Simulation summary

1. MgZnO2 (P-4m2), at 20 GPa: rigid-ion Morse (force field) volume 10 Å³ per atom
2. In2BNP2 (Cm): optPBE-vdW volume 18 Å³ per atom
3. CaIn2O4 (Fd-3m), (001) in-plane biaxial strain of -2.4%: SevenNet-0 (machine-learned potential) (remark: without LO-TO splitting) top optical phonon 561 cm⁻¹
4. Al2Sn2Se3S (Fmm2): DFT-r2SCAN volume 26 Å³ per atom
5. Ti2Zn (P-62m): DFT-r2SCAN energy of formation 0.0 eV per atom
6. ScSbCr2O6 (R3): HISS (remark: not the ground state; doubtful) hole mass (harmonic mean over directions) 3.549 m_e
7. Ba2LaRuO6 (P-1), (100) in-plane biaxial strain of +0.5%: rev-vdW-DF2 (remark: not the ground state) largest spin moment on one atom 1.945 μB [measured: unstrained Ba2LaRuO6 (P-1): ordered moment = 1.96 μB (powder, for Ru, neutron diffraction)]
8. ScRhAu2 (P4/mmm), uniaxial [110] strain of +1.5%: DFT-HSE06 lowest optical phonon at the zone centre (negative if imaginary) 94.35 cm⁻¹